First-principles data

Crystal  Space group  System  Theory  Remark  Result  lab value
NbAs  I4_1md, no. 109  hafnium at the niobium position, 1/18 substitution  MACE-MPA-0 (machine-learned potential)  -  substitution energy -0.49 eV  -
Pb4SnSe5(010) surface  R-3m, no. 166  6.4 Å thin film  PBEsol  -  work function 4.14 eV  -
TiGeSi2C2Sn2  P3m1  -  revPBE  -  density of states within about 0.4 eV of the Fermi level 0.391 states/eV per atom; spin polarisation near the Fermi level 37.36 %; largest spin moment on one atom 2.102 μB  -
Ga7Te10  R32, no. 155  neutral gallium vacancy (site 3 of 3), 34-atom host supercell, Te-rich regime  r2SCAN  -  defect formation energy 0.97 eV  -
NaZnAs  P4/nmm, no. 129  copper at the zinc position, 1/8 substitution  LDA  doubtful: it includes the strain energy of another functional's geometry  substitution energy 0.29 eV  -
NbPS  Immm  (001) surface, 12.0 Å film  PBE  -  work function 5.07 eV  -
hexagonal WO3  P6/mmm  -  PBEsol  -  lattice constant a 7.403 Å; lattice constant c 3.808 Å; density 6.389 g/cm³; mean distance to the nearest neighbour 1.905 Å; shortest distance between two atoms 1.904 Å  a = 7.298, c = 3.899 Å (powder, diffraction); WO3 (monoclinic, P21/c): density = 7.2 g/cm³
Ta2PdS6  C2/m  sheet, 2 layers  PBE+D3(BJ)  -  cleavage energy 0.54 J/m²  -
ordered PtS1.5Te0.5  P3m1, no. 156  neutral platinum self-interstitial, 24-site supercell  r2SCAN  -  density of states within about 0.4 eV of the Fermi level 0.282 states/eV per atom  -
BiS2  C2/m  (001) surface, 4.4 Å film  WC  -  electron affinity 3.98 eV  -
rhombohedral GeSe(11-20) surface  R3m, no. 160  15.7 Å thin film  PBE  -  theoretical band gap 0.61 eV  bulk GeSe (Pnma): band gap = 1.2 eV (optical)
Co2Ni2PtCuAl6  Pmm2, no. 25  -  r2SCAN  doubtful: it includes the strain energy of another functional's geometry  energy of formation -0.63 eV per atom  -